Simulation summary

ZrPd4AuZn2 (No. 166) | LDA | N(E) within ~0.2 eV of E_F: 0.553 states/eV per atom
NiFe (No. 187) | TPSS | N(E) within ~0.2 eV of E_F: 0.830 states/eV per atom | mean carrier speed at the Fermi energy: 3.409 10⁵ m/s | spin polarization around the Fermi energy: -55.14 % | highest spin moment of any atom: 2.456 Bohr magnetons; vs measured: Fe0.5Ni0.5 (alloy, Fm-3m): ordered moment = 2.54 μB (single crystal, for Fe, 300 K, disordered, neutron scattering)
WGeSi (No. 107), -1.5% (001) biaxial strain | PBEsol | N(E) within ~0.2 eV of E_F: 0.179 states/eV per atom | mean carrier speed at the Fermi energy: 5.055 10⁵ m/s | strain-induced change in total energy: 10.14 meV per atom | average in-plane stress (tensile positive): -7.657 GPa
O'3-NaNiO2 (C2/m), -1.2% biaxial strain in the (001) plane | PBEsol | N(E) within ~0.2 eV of E_F: 0.249 states/eV per atom | mean carrier speed at the Fermi energy: 1.396 10⁵ m/s | spin polarization around the Fermi energy: 88.90 % | highest spin moment of any atom: 0.700 Bohr magnetons | strain-induced change in total energy: 2.834 meV per atom | average in-plane stress (tensile positive): -3.667 GPa; vs measured: unstrained NaNiO2 (monoclinic Jahn-Teller distorted layered structure, C2/m): ordered moment = 1 μB (powder, for Ni, neutron diffraction)
ordered PbSi0.5Ge1.5 (No. 156), +3% (0001) biaxial strain | revPBE | N(E) within ~0.2 eV of E_F: 0.178 states/eV per atom
MnHgS2 (P3m1), on the lattice of CdHgS2 | LDA (remark: doubtful) | N(E) within ~0.2 eV of E_F: 0.038 states/eV per atom | spin polarization around the Fermi energy: 43.44 %
Sn4ZnSe5 (I4/mmm) | PBEsol | N(E) within ~0.2 eV of E_F: 0.105 states/eV per atom
Ag3Sn (Fm-3m) | PBEsol | N(E) within ~0.2 eV of E_F: 0.217 states/eV per atom | mean carrier speed at the Fermi energy: 11.79 10⁵ m/s
CaCu5 (P6/mmm), +1.5% biaxial strain in the (0001) plane, other dimensions held | r²SCAN | N(E) within ~0.2 eV of E_F: 0.394 states/eV per atom | average in-plane stress (tensile positive): 2.830 GPa
MnFePd6 (No. 123), -0.75% (001) biaxial strain | RPBE | N(E) within ~0.2 eV of E_F: 0.676 states/eV per atom | spin polarization around the Fermi energy: -22.67 % | highest spin moment of any atom: 4.015 Bohr magnetons
CoZnTe2 (No. 164), uniaxial [11-20] strain of +1.5% | PBEsol | N(E) within ~0.2 eV of E_F: 0.694 states/eV per atom | mean carrier speed at the Fermi energy: 4.389 10⁵ m/s | strain-induced change in total energy: 0.827 meV per atom | uniaxial stress (tension positive): 1.130 GPa
TaTiN2 (No. 44), +1% (010) biaxial strain | PBEsol | N(E) within ~0.2 eV of E_F: 0.693 states/eV per atom | mean carrier speed at the Fermi energy: 2.401 10⁵ m/s | strain-induced change in total energy: 4.607 meV per atom | average in-plane stress (tensile positive): 7.071 GPa
AgInSe2 (P3m1) | PBE | N(E) within ~0.2 eV of E_F: 0.212 states/eV per atom
NbN (P63mc) | revTPSS | N(E) within ~0.2 eV of E_F: 0.279 states/eV per atom | mean carrier speed at the Fermi energy: 2.924 10⁵ m/s
Hf3Zr2CN4 (R3m), on the lattice of Hf3Ti2CN4 | AM05 (remark: doubtful) | N(E) within ~0.2 eV of E_F: 0.289 states/eV per atom
RuZrTiN3 (P3m1) | LAK | N(E) within ~0.2 eV of E_F: 0.372 states/eV per atom